First-principles data

PbSr2O3 (Immm); MACE-MPA-0 (machine-learned potential); V/N 18.2 Å^3/atom
fcc gold, P = 12 GPa; vdW-DF-cx; V/N 16.5 Å^3/atom [measured: Au (Fm-3m) at ambient pressure: volume = 16.88 Å³/atom (293 K, diffraction)]
lanthanum yttrium oxide (R-3c); PBEsol; V/N 15.1 Å^3/atom
ordered PtTe0.75S0.25 (I-42m); PET-OMAD-S (machine-learned potential); V/N 24.2 Å^3/atom